Calculated properties

Task: estimate the r²SCAN result for Ag₆As₂O₆SeS [R3].
Answer: heat of formation -0.4 eV per atom

Q: What does PET-OMat-S (machine-learned potential) give for Al₄P₃As [P-4m2] (-0.8% uniaxial strain parallel to [100])?
A: The ΔE vs. the undeformed cell is 0.540 meV per atom and the applied uniaxial stress (σ > 0 for tension) is -0.990 GPa.

Task: estimate the AM05 result for BiGaO3 [Cm].
Answer: electron effective mass m* 0.37 m_0

Task: estimate the GGA-PBEsol result for Ta2PtGa3 [R-3m] (on the lattice of Ta2PtCu3).
Answer: lowest Γ-point phonon frequency excluding acoustic modes (imaginary reported as negative) 53.36 cm^-1

Q: What does HSE give for TaV5 [Cmmm]?
A: The calculated energy band gap is 0.0 eV.

Task: estimate the r²SCAN result for CsHgBrCl₂ [P2₁/m].
Answer: heat of formation -1.4 eV per atom

Task: estimate the GGA-PBEsol result for HfNbSi2C4 [P3m1].
Answer: C33 366.7 GPa, C44 22.16 GPa and ν_VRH 0.364

Q: What does HSE12 give for LiCuSc₂Te₄ [I-42m]?
A: The C33 is 42.85 GPa, the C44 is 10.92 GPa, the ν_VRH is 0.383, the aggregate compressional wave velocity VP is 3.272 km s⁻¹, the shear sound speed (polycrystalline) is 1.424 km s⁻¹ and the θD from the mean sound velocity is 150.7 K.

Q: What does HSE give for Nb₂PtNi [P4/mmm]?
A: The C33 is 393.9 GPa, the C44 is 137.9 GPa and the ν_VRH is 0.327.

Q: What does PET-OMat-S (machine-learned potential) give for MoGa₂Al [I4/mmm]?
A: The lowest Γ-point phonon frequency excluding acoustic modes (imaginary reported as negative) is 120.9 cm^-1.

Q: What does PET-OMAD-S (machine-learned potential) give for Cd₅S₃Te₂ [R3m] (remark: without LO-TO splitting)?
A: The highest phonon wavenumber at q = 0 (without LO–TO splitting) is 287 cm^-1.

Q: What does WC give for CdZnSi₂As₄ [I-4] ((100)-plane biaxial strain: -1%)?
A: The calculated Eg (direct) is 0.789 eV.

Q: What does HSE give for Ga₅NAs₄ [I-4m2]?
A: The electron effective mass m* is 0.06 m_0.

Q: What does LDA give for bismuth monotelluride (BiTe) [Fm-3m] (in the InTe lattice) (remark: without LO-TO splitting)?
A: The highest phonon wavenumber at q = 0 (without LO–TO splitting) is 142 cm^-1.
In the lab, BiTe (P-3m1) shows a highest zone-centre phonon of 128 cm⁻¹ (film, Raman at room temperature).

Q: What does r²SCAN give for WMo2Al [Ama2]?
A: The V/N is 15 Å³/atom.

Q: What does HSE give for Nb₂ZrTiN₄ [P3m1]?
A: The calculated energy band gap is 0.0 eV.

Task: estimate the r²SCAN result for Na₂LiAc₃Sb₃H₃ [R32].
Answer: V/N 23 Å³/atom

Q: What does HSE give for TiPdIn [P6₃/mmc]?
A: The average DOS within approximately ±0.2 eV of the Fermi level is 0.505 states/eV per atom.

Task: estimate the rVV10 result for CdGe₂Cl₆ [C2/m] (remark: without LO-TO splitting).
Answer: highest phonon wavenumber at q = 0 (without LO–TO splitting) 238 cm^-1

Q: What does GGA-PBEsol give for Si3CO8 [C2] (remark: doubtful)?
A: The mh* (harmonic average over directions) is 5.606 m_0.

Q: What does HSE give for VCo3Al2 [P4/mmm] (+2.4% uniaxial strain along [001])?
A: The average DOS within approximately ±0.2 eV of the Fermi level is 0.284 states/eV per atom, the spin polarization near EF is 53.06 % and the max. atomic spin moment ms is 1.554 μ_B.

Q: What does GW (G₀W₀@r²SCAN) give for Bi₃O₄Br [P4/mmm]?
A: The strong-absorption onset (α = 10 μm⁻¹) is 3.825 eV, the reflectance at 589 nm is 18.66 %, the RI at 589 nm is 2.521, the optical constant k at λ = 589 nm is 0.000, the RI at 193 nm is 2.658 and the optical constant k at λ = 193 nm is 1.553.

Task: estimate the LC-ωPBE result for SnSi2Ge3 [I-4m2].
Answer: calculated energy band gap 5.1 eV

Task: estimate the HSE result for iron monoaluminide (FeAl) [Imma] (+3% (001) biaxial strain, out-of-plane dimension fixed) (remark: doubtful: it relaxed to a cell whose proportions differ from the given one's by over 8%).
Answer: average DOS within approximately ±0.2 eV of the Fermi level 0.321 states/eV per atom, spin polarization near EF -48.45 %, max. atomic spin moment ms 2.922 μ_B, ΔE vs. the undeformed cell 18.43 meV per atom and mean in-plane stress σ∥ (positive = tensile) 6.842 GPa
When unstrained FeAl (Pm-3m) is measured, the ordered moment is 0 μB (for Fe).